Computed values

Formula & Symmetry & Case & Functional & Result & lab value \\
\hline
TiAl3 & I4/mmm, no. 139 & - & DFT (r2SCAN) & shear modulus 96 GPa; Young's modulus 226 GPa & TiAl3 (DO_22, I4/mmm): Young's modulus 216 GPa (298 K); TiAl3 (tI8, I4/mmm): shear modulus 93 GPa (polycrystal, average of single-crystal constants) \\
CsC8 & P6/mmm & - & DFT (r2SCAN) & energy of formation -0.08 eV per atom & CsC8 (phase not stated): formation enthalpy -84.5 kJ/mol (from graphite and excess metal) \\
YTi3O6 & P-1, no. 2 & interstitial He (He_i) & DFT (r2SCAN) & binding energy of one added He atom -0.34 eV; volume that one added He atom takes up 6.1 Å³; change of the cell's net moment with one He atom added 0.00 μB & - \\
wurtzite-derived BeSiN2 & - & - & DFT (r2SCAN) & volume 8.3 Å³ per atom & volume 8.36 Å³/atom (diffraction) \\
Hf2Hg & P6_3/mmc, no. 194 & - & DFT (r2SCAN) & bulk modulus 103 GPa & - \\
pyrochlore Pb2Gd2O7 & - & - & DFT (r2SCAN) & energy of formation -2.28 eV per atom & - \\
Zn2In2O5 & R3m, no. 160 & - & hybrid DFT (HSE06) & calculated band gap 2.47 eV & Zn2In2O5 (phase not stated): band gap 2.9 eV (3.6e+20 carriers per cm³) \\
Ba13Au14Sb14 & P-3 & - & DFT (r2SCAN) & volume 31.9 Å³ per atom & - \\
V9N4 & R-3m, no. 166 & (10-11) surface & DFT (r2SCAN) & surface energy 2.34 J/m² & - \\
Ru2GaP & P21 & (11-1) surface & r2SCAN+rVV10 & surface energy 2.16 J/m² & - \\
CuNb3F18 & R-3, no. 148 & - & r2SCAN+rVV10 & shear modulus 16 GPa; Young's modulus 38 GPa & - \\
NaBi12O20 & I23, no. 197 & - & DFT (r2SCAN) & energy of formation -1.19 eV per atom & - \\
ZnBeS2 & Pmc2_1, no. 26 & - & HISS & calculated band gap by HISS 4.89 eV; calculated excess of the least direct gap over the band gap by HISS 0.19 eV & - \\
BiTh2O2 & I4/mmm, no. 139 & - & DFT (r2SCAN) & energy of formation -2.83 eV per atom & - \\
MnCo4Al5 & P4/m, no. 83 & neutral Mn vacancy defect (VMn) & DFT (r2SCAN) & change of the net moment by a vacancy -2.95 μB & - \\
1T-MnO2 & P-3m1, no. 164 & - & r2SCAN+U & calculated band gap 2.24 eV & MnO2 (P42/mnm): band gap 0.26 eV (powder) \\
V4Os & P42/mmc & - & DFT (r2SCAN) & energy of formation -0.30 eV per atom & - \\
Bi3GeVMoO12 & Cc, no. 9 & - & hybrid DFT (HSE06) & calculated least direct gap 3.68 eV & - \\
3R-CuInO2 & - & - & hybrid DFT (HSE06) & calculated band gap 1.73 eV & - \\
BaGa2Te4 & I422 & - & DD-r2SCANH with spin-orbit coupling & calculated band gap 1.12 eV & - \\
CF-type CaAl2O4 & - & interstitial Na (Na_i) & the study of a defect (r2SCAN, against HSE06's band edges, with one trapped carrier's self-interaction removed) & defect's formation energy in mid-gap, under the growth that favours it 4.55 eV; mid-gap cost of interstitial Na from its element 4.36 eV & - \\
Rb2ScInO4 & P-3m1, no. 164 & - & hybrid DFT (HSE06) & calculated least direct gap 4.23 eV; calculated band gap with spin-orbit coupling 4.22 eV; density 5.45 g/cm³; energy above competing phases 11 meV/atom & - \\
V2O5·3H2O & C2, no. 5 & - & hybrid DFT (HSE06) & calculated least direct gap 3.98 eV & - \\
type-I clathrate Ge & - & - & DFT (r2SCAN) & energy of formation 0.05 eV per atom & - \\